First-principles data

LaRuFeP2 in I-4m2, Hf substituting for La, 1 in 5 by r2SCAN → cell parameter a 3.928 Å, lattice parameter c 10.37 Å, average distance from the dopant site to its 16 nearest neighbors 3.146 Å, lattice volume change on a per-atom basis -5.307 %
MgCd$_2$HgSe$_4$ in I$\bar{4}$2m, point defect Ga$_\text{Hg}$, on 1 of 5 sublattice sites by r2SCAN → cell parameter a 6.079 Å, lattice parameter c 12.23 Å
tetragonal tungsten trioxide in P4/ncc, point defect Li$_\text{W}$, on 1 of 8 sublattice sites by r2SCAN → cell parameter a 5.519 Å, lattice parameter c 7.374 Å, average distance from the dopant site to its 5 nearest neighbors 1.914 Å, lattice volume change on a per-atom basis 3.715 %
MgYCu in Pbcm, point defect Au$_\text{Mg}$, on 1 of 8 sublattice sites by r2SCAN → cell parameter a 5.434 Å, cell length b 8.186 Å, lattice parameter c 5.631 Å, average distance from the dopant site to its 6 nearest neighbors 2.819 Å, lattice volume change on a per-atom basis -1.701 %
Cs$_2$NaNbOF$_5$ in I4mm, vanadium dopant on a niobium site, on 1 of 4 sublattice sites by r2SCAN → cell parameter a 6.292 Å, lattice parameter c 8.723 Å, average distance from the dopant site to its nearest neighbor 1.642 Å, lattice volume change on a per-atom basis -1.141 %
Li$_2$Mg$_2$BiAs in P$\bar{4}$m2, point defect Cu$_\text{Mg}$, on 1 of 8 sublattice sites by r2SCAN → cell parameter a 4.466 Å, lattice parameter c 6.591 Å, average distance from the dopant site to its 10 nearest neighbors 2.973 Å, lattice volume change on a per-atom basis -2.493 %
In6GaN7 in R-3, Y substituting for In, 1 in 12 by r2SCAN → cell parameter a 8.635 Å, lattice parameter c 8.008 Å, average distance from the dopant site to its 6 nearest neighbors 2.377 Å, lattice volume change on a per-atom basis 1.318 %
ScAu4Zn3 in P4/mmm by r2SCAN → cell parameter a 4.510 Å, lattice parameter c 6.520 Å
corundum-type V2O3 in R-3c by r2SCAN → cell parameter a 4.973 Å, lattice parameter c 14.01 Å, volumetric mass density 4.976 g cm⁻³, average nearest-neighbor distance ⟨d$_{NN}$⟩ 1.970 Å, shortest interatomic contact 1.970 Å [observed: a = 4.952, c = 14.002 Å (diffraction), density 4.87 g/cm³ (corundum, given as specific gravity)]
Ag$_2$Sn$_3$GeTe$_6$ in P$\bar{1}$ by r2SCAN → cell parameter a 4.303 Å, cell length b 8.606 Å, lattice parameter c 9.628 Å
Cd2HgZnTe4 in R3m, As substituting for Te (next to 1 Cd and 3 Hg), 1 in 16 by r2SCAN → cell parameter a 4.522 Å, lattice parameter c 44.77 Å, average distance from the dopant site to its 4 nearest neighbors 2.583 Å, lattice volume change on a per-atom basis -1.679 %
Sc$_4$PdIn$_3$ in P4/mmm, point defect W$_\text{Sc}$ (12-fold site), doped with 12.5% tungsten by r2SCAN → cell parameter a 3.212 Å, lattice parameter c 15.89 Å, average distance from the dopant site to its 12 nearest neighbors 3.083 Å, lattice volume change on a per-atom basis -3.682 %
ScRh4Ga3 in R-3m by r2SCAN → cell parameter a 4.321 Å, lattice parameter c 21.00 Å, volumetric mass density 9.767 g cm⁻³, average nearest-neighbor distance ⟨d$_{NN}$⟩ 2.580 Å, shortest interatomic contact 2.523 Å
chromium aluminum carbide MAX phase in P6$_3$/mmc, point defect Si$_\text{Cr}$, on 1 of 16 sublattice sites by r2SCAN (remark: doubtful) → cell parameter a 2.857 Å, lattice parameter c 12.80 Å, average distance from the dopant site to its 3 nearest neighbors 1.932 Å, lattice volume change on a per-atom basis 3.833 %
LaYRu$_2$Si$_2$ in P4mm, point defect Zr$_\text{Y}$, on 1 of 4 sublattice sites by PBEsol → cell parameter a 4.164 Å, lattice parameter c 6.790 Å, average distance from the dopant site to its 10 nearest neighbors 2.990 Å, lattice volume change on a per-atom basis -0.890 %
Y$_3$Sc$_2$AlPN$_5$ in P1, middle dopant–dopant configuration by r2SCAN → cell parameter a 6.715 Å, cell length b 6.820 Å, lattice parameter c 7.821 Å, d$_{min}$(P–P) 3.208 Å